Simulation summary

Q: What does GFN1-xTB (tight binding) give for ordered Si2.5Ge0.5N4 [No. 6] (-1.5% uniaxial strain along [100])?
A: The effective mass of electrons is 0.70 m_e.

Q: What does PW91 give for VTi3C2N2 [No. 8] (-2.4% biaxial strain in the (001) plane)?
A: The atomic volume is 9 Å³ per atom.

Q: What does r2SCAN give for AgLi4I5 [No. 139]?
A: The effective mass of electrons is 0.76 m_e.

Experimentally, unstrained SrCl2 (Fm-3m) has a band gap of 7.5 eV.
Q: What does PBE give for cubic strontium chloride (+0.75% shear strain between [110] and [001])?
A: The theoretical lowest direct bandgap is 5.515 eV.

Task: estimate the r2SCAN result for Cr4OS3Br4 [No. 25].
Answer: magnetic moment per atom 1.0 Bohr magnetons per atom

When unstrained HgY (Pm-3m) is measured, the volume is 24.96 Å³/atom (diffraction).
Q: What does PBEsol give for HgY [No. 221] (+2% biaxial strain in the (001) plane)?
A: The atomic volume is 25 Å³ per atom.

Task: estimate the PBE+D3(BJ) result for BeBrCl [No. 55] (-2% uniaxial strain along [001]).
Answer: maximum first-shell bond length around bromine 2.182 Å and mean ε_trans 0.424 %

Task: estimate the r2SCAN result for CdHg4Se5 [Imm2].
Answer: formation energy per atom -0.3 eV per atom

Task: estimate the r2SCAN result for Pb3Ti2SnO9 [P4mm] (-2.4% biaxial strain in the (001) plane).
Answer: theoretical band-gap energy 2.0 eV

Q: What does r2SCAN give for RuNbLaKO6 [No. 216] (+3% uniaxial strain along [111], other dimensions held) (remark: doubtful)?
A: The magnetic moment per atom is 0.1 Bohr magnetons per atom.

Q: What does MACE-MPA-0 (machine-learned potential) give for ordered Zr0.5Ti0.5Ge [No. 51] (-1% biaxial strain in the (001) plane) (remark: doubtful)?
A: The atomic volume is 18 Å³ per atom.

Task: estimate the PBEsol result for WVZr [No. 74].
Answer: electronic density of states near the Fermi level (within about 0.2 eV) 1.196 states/eV per atom

Task: estimate the r2SCAN+D3(BJ)+SOC result for Sn3Y [No. 225] (at 2 GPa).
Answer: electronic density of states near the Fermi level (within about 0.2 eV) 0.661 states/eV per atom

Task: estimate the LDA result for hexagonal diamond silicon [No. 194] (-0.5% uniaxial strain along [1-100]).
Answer: lowest ω_opt(Γ) (< 0 if imaginary) 99.11 cm⁻¹

Task: estimate the EAM (force field) result for AgPd3 [No. 139].
Answer: bulk modulus B0 172 GPa

Q: What does PBEsol give for ordered W0.5Mo0.5 [No. 65]?
A: The maximum first-shell bond length around tungsten is 2.725 Å.

Q: What does HSEsol give for Nb5TaN6 [No. 25] (+2% uniaxial strain along [100])?
A: The theoretical band-gap energy is 0.0 eV.

Task: estimate the PET-OMat-S (machine-learned potential) result for ordered Zr0.25Ti0.75O2 [No. 65] (-2.4% biaxial strain in the (010) plane, other dimensions held).
Answer: E(ε) − E(0) 25.72 meV/atom and direction-averaged in-plane stress σip (positive for tension) -16.21 GPa

Task: estimate the PBEsol result for Cs2SnI6 [Fm-3m] (+0.75% biaxial strain in the (001) plane).
Answer: theoretical density 4.914 g cm⁻³, average nearest-neighbor distance 3.140 Å, shortest center-to-vertex distance in the I coordination polyhedron 2.869 Å, maximum first-shell bond length around iodine 2.874 Å and (001) out-of-plane strain -0.926 %

Task: estimate the LDA result for PbCu2O2 [No. 15] (-1.5% biaxial strain in the (010) plane) (remark: doubtful).
Answer: harmonic mean of the directional hole effective masses 1.184 m_e

Experiment gives NiO (R-3m) an ordered moment of 1.8 μB (NaCl type, rhombohedrally distorted, for Ni).
Task: estimate the PBE result for NiO [R-3m].
Answer: maximum local spin moment 1.341 μB

Q: What does WC give for SnTiTe [No. 156] (remark: doubtful: it includes the strain energy of another functional's geometry)?
A: The formation energy per atom is -0.3 eV per atom.

Q: What does r2SCAN give for a 2D sheet of indium monosulfide (InS)?
A: The CBM depth below vacuum is 4.4 eV.

Measurements on SnMn3C (Pm-3m) find an ordered moment of 2.3 μB (cubic antiperovskite, for Mn, 6 K, neutron powder diffraction).
Task: estimate the PBEsol result for SnMn3C [No. 221].
Answer: electronic density of states near the Fermi level (within about 0.2 eV) 0.750 states/eV per atom, spin polarization ratio near the Fermi energy -39.43 % and maximum local spin moment 1.047 μB